Measurements on unstrained SiC (F-43m) find a volume of 10.35 Å³/atom (diffraction). Tersoff (force field) predicts that β-silicon carbide (+0.5% biaxial strain in the (111) plane) has an atomic volume of 10 Å^3/atom.
DFT-PBEsol predicts that Sr2HfTiO6 (I4/m) (-1% biaxial strain in the (001) plane) has an atomic volume of 13 Å^3/atom.
When WO2 (P21/c) is measured, the volume is 11.09 Å³/atom (diffraction). DFT-PBEsol predicts that rutile tungsten dioxide has an atomic volume of 11 Å^3/atom.
PET-OMat-S (machine-learned potential) gives Ta6CN2 (P-31m) (P-31m order with 67% unlike pairs) an atomic volume of 14 Å^3/atom.
DFT-PBEsol gives YbGeP2 (P3m1) (at 1 GPa) an atomic volume of 23 Å^3/atom.
SevenNet-0 (machine-learned potential) predicts that RbBa4Sb3O (I4/mcm) has an atomic volume of 38 Å^3/atom.
PET-MAD-S 1.6 (machine-learned potential) gives YScGaN3 (P3m1) an atomic volume of 12 Å^3/atom.
When BaAg2S2 (P-3m1) is measured, the volume is 23.97 Å³/atom (diffraction). DFT-r2SCAN predicts that BaAg2S2 (P-3m1) has an atomic volume of 24 Å^3/atom.
DFT (LDA) predicts that IrInBi (F-43m) has an atomic volume of 22 Å^3/atom.
Experimentally, unstrained SnTe (Fm-3m) has a volume of 31.45 Å³/atom (diffraction). DFT-PBEsol predicts that β-tin telluride (+1.5% biaxial strain in the (0001) plane) has an atomic volume of 32 Å^3/atom.
PET-OMAD-S (machine-learned potential) predicts that La5Bi3 (P63/mcm) has an atomic volume of 33 Å^3/atom.
PBE+D3(BJ) gives Nb2SSe2Te (P3m1) (+1% biaxial strain in the (0001) plane) an atomic volume of 22 Å^3/atom.
DFT-PBE gives Na5MnO4 (Pmn21) (spins alternating (001) planes) an atomic volume of 14 Å^3/atom.
Experiment gives unstrained AlN (P63mc) a volume of 10.43 Å³/atom (diffraction). SevenNet-l3i5 (machine-learned potential) predicts that aluminum nitride (AlN) (-3% uniaxial strain along [11-20]) has an atomic volume of 10 Å^3/atom.
DFT-r2SCAN predicts that Hg3S2Se (R3) has an atomic volume of 27 Å^3/atom.
DFT-PBEsol predicts that Na4MnN2S (P4/mmm) (at 3 GPa) has an atomic volume of 14 Å^3/atom.